DFT results

HSE06+D3(BJ) run on Sn2ZrS2Se4 (space group C2/m) finished: formation energy per atom = -0.82 eV/atom
PBEsol run on ZrCu4S4 (space group I-42m), +1.6% equibiaxial strain in (110) finished: low-frequency dielectric constant = 10.4
PBEsol run on Al2CuAg (space group Cm) finished: mean bond length between the Ag site and its 13 nearest neighbours = 2.833 Å
SG4 run on Al2Cu2NiRhHf2 (space group P-4m2) finished: electronic DOS in a window of about ±0.2 eV centered on the Fermi energy = 0.560 states/eV per atom
r²SCAN run on W2GaAlLu2O12 (space group P-3) finished: average volume per atom = 11.2 Å^3/atom
rev-vdW-DF2 run on PtZrHfSe6 (space group P3m1), -0.5% equibiaxial strain in (0001) (remark: doubtful: the gap is so narrow that the bands may be crossed or inverted) finished: theoretical lowest direct band-gap energy E_dir = 0.917 eV
Stillinger-Weber (force field) run on Hg2Zn3Te5 (space group R3m) finished: bulk modulus B0 = 49 GPa
PBEsol run on AgNi3Co2 (space group P4/mmm) (remark: without LO-TO splitting) finished: highest phonon wavenumber at q = 0 (without LO–TO splitting) = 279 cm^-1
r2SCAN+D3(BJ) run on TlHS (space group P-1) finished: average volume per atom = 23.5 Å^3/atom
MS0 run on Cs3AgBr2 (space group I4/mmm) finished: electron effective mass = 0.47 mₑ
PBEsol run on cubic perovskite ZrBaO3 finished: frequency of the lowest Γ-point optical mode (negative values denote imaginary frequencies) = 88.22 cm^-1, average ε∞ = 4.933, isotropically averaged refractive index n(λ → ∞) = 2.221, double refraction (ne − no) = 0.000 [experiment: electronic permittivity 4]
HSE06 run on GaAgPt2 (space group P4/mmm) finished: Debye temperature (elastic) = 261.3 K
PET-OMAD-S (machine-learned potential) run on Sc3LuN4 (space group P4/mmm) finished: bulk modulus B0 = 193 GPa
r²SCAN run on Mg4TeSe3 (space group Pm-3m), -1% equibiaxial strain in (111) finished: strain-induced change in total energy = 1.868 meV/atom, direction-averaged in-plane stress σip (positive for tension) = -1.381 GPa
PBEsol run on NaLaTiO4 (space group P4/nmm) finished: formation energy per atom = -3.04 eV/atom
r2SCAN+D3(BJ) run on In2Se (space group P-3m1), in the unit cell of In2Te (remark: doubtful) finished: average electron speed at the Fermi level = 5.347 10⁵ m/s
r2SCAN+D3(BJ) run on VTi2C2 (space group R-3m) finished: theoretical bandgap = 0.00 eV
r²SCAN run on B6P (space group R-3m) finished: electron effective mass = 0.36 mₑ
r²SCAN run on Ga2AuPt3Mg4 (space group C2), +3% equibiaxial strain in (001) finished: frequency of the lowest Γ-point optical mode (negative values denote imaginary frequencies) = 51.06 cm^-1
PBEsol run on ZnLuIn (space group P-62m) finished: crystal density = 9.585 g/cc, mean nearest-neighbor separation = 2.787 Å, cell length a = 7.073 Å, lattice constant c = 4.260 Å, mean bond length between the In site and its 12 nearest neighbours = 3.072 Å
r²SCAN run on Mg2ZnSSe2 (space group P3m1), on the lattice of Cd2ZnSSe2 (remark: without LO-TO splitting) finished: highest phonon wavenumber at q = 0 (without LO–TO splitting) = 353 cm^-1
HSE06 run on Ga2InBAs4 (space group Pm) finished: theoretical lowest direct band-gap energy E_dir = 0.397 eV, mh* (harmonic average over directions) = 0.103 mₑ
r²SCAN run on SrCaZnAs2 (space group Cmc21) (remark: without LO-TO splitting) finished: highest phonon wavenumber at q = 0 (without LO–TO splitting) = 257 cm^-1
HSE06 run on GaB2P3 (space group P3m1) finished: theoretical lowest direct band-gap energy E_dir = 2.065 eV, mh* (harmonic average over directions) = 0.279 mₑ
PBEsol run on RuLaBa2O6 (space group R-3), uniaxial [0001] strain of +2% (remark: not the ground state) finished: average volume per atom = 15.4 Å^3/atom [experiment: unstrained RuLaBa2O6 (P-1): volume 15.59 Å³/atom (diffraction)]
HSE06 run on HfNH (space group F-43m) finished: average volume per atom = 10.0 Å^3/atom
SCAN+rVV10 run on Al2GaInN4 (space group P3m1) finished: theoretical bandgap = 1.44 eV
HSEsol run on InYSc6O12 (space group R-3), in the unit cell of Sc6YGaO12 (remark: without LO-TO splitting) finished: highest phonon wavenumber at q = 0 (without LO–TO splitting) = 710 cm^-1
HSE06 run on Pt5TiP (space group P4/mmm) finished: formation energy per atom = -0.83 eV/atom
RPA@r2SCAN run on Mg3ZrTi2N6 (space group C2/m) finished: ΔE_mix vs. R-3m MgTiN2 and R-3m MgZrN2 = 26.73 meV/atom
rVV10 run on Hf3ZrSe5Te3 (space group P3m1) finished: elastic tensor component C33 = 43.52 GPa, elastic tensor component C44 = 11.74 GPa, Poisson's ratio from the Hill-averaged bulk and shear moduli = 0.237
r2SCAN+rVV10 run on PbInTe (space group R-3m) finished: frequency of the lowest Γ-point optical mode (negative values denote imaginary frequencies) = 17.09 cm^-1